We ran r2SCAN+D3(BJ) on NbW$_3$Se$_5$Te$_3$ (space group P3m1, trigonal) and found that its V/N is 22.6 Å³ per atom.
When beta-chromium heminitride (space group P-31m, trigonal) (at a pressure of 8 GPa) is calculated with TASK, the density of electronic states g(E) within roughly 0.2 eV on either side of the Fermi level is 0.962 states/eV per atom.
When intermetallic FeCo$_3$Pd$_4$Ni$_6$ (space group Pm, monoclinic) is calculated with v2-sregTM, the magnetic moment per atom is 0.99 Bohr magnetons per atom.
We ran r2SCAN+D3(BJ) on C7H3IN4 (space group P21) (at 4.5 GPa) and found that its cell length a is 3.950 angstrom, its length of lattice vector b is 6.490 angstrom, its cell parameter along the c axis is 12.94 angstrom, its D$_{calc}$ is 2.761 g/cm3, its ⟨d$_{NN}$⟩ is 1.258 angstrom and its minimum first-shell coordination distance d$_{min}$ of H is 1.076 angstrom. Experiment gives C7H3IN4 (P21) a = 4.325, b = 6.907, c = 13.398 Å (100 K, X-ray diffraction, on the paper's own axes).
We ran DFT-PBEsol on intermetallic Zr$_2$CrAg (space group P4/mmm, tetragonal) and found that its bulk modulus B is 124 GPa.
When ordered Ta$_{0.5}$Nb$_{0.5}$Au$_4$ (space group P4/m, tetragonal) is calculated with DFT-PBEsol, the density of electronic states g(E) within roughly 0.2 eV on either side of the Fermi level is 0.830 states/eV per atom.
When C$_{40}$H$_{60}$N$_2$O$_6$ (space group P-1, triclinic) (at a pressure of 2 GPa) is calculated with HSE06+D3(BJ), the computed band gap is 1.67 eV. Experiment gives C40H60N2O6 (P-1) an optical gap of 1.91 eV (film, optical absorption).
When In$_2$Al$_4$AsPSb$_4$ (space group Cm, monoclinic) is calculated with DFT (r2SCAN), the V/N is 28.6 Å³ per atom.
We ran DFT (r2SCAN) on Ce$_2$CN$_2$O$_2$ (space group P-3m1, trigonal) and found that its maximum atom-resolved spin moment is 0.959 μB.
When BaSrSnO4 (space group Cmc21) is calculated with SevenNet-0 (machine-learned potential), the ΔH$_f$ is -2.39 eV per atom.
We ran rev-vdW-DF2+SOC on intermetallic Ti$_3$Co$_4$Al (space group P4/mmm, tetragonal) and found that its density of electronic states g(E) within roughly 0.2 eV on either side of the Fermi level is 0.828 states/eV per atom, its maximum atom-resolved spin moment is 0.716 μB and its highest atom-resolved orbital moment m$_L$ in absolute value is 0.024 μB.
We ran vdW-DF3-opt2 on NbRuFeIn (space group F-43m) and found that its lowest optical-branch frequency at the BZ center (negative for an imaginary mode) is 169.7 cm-1.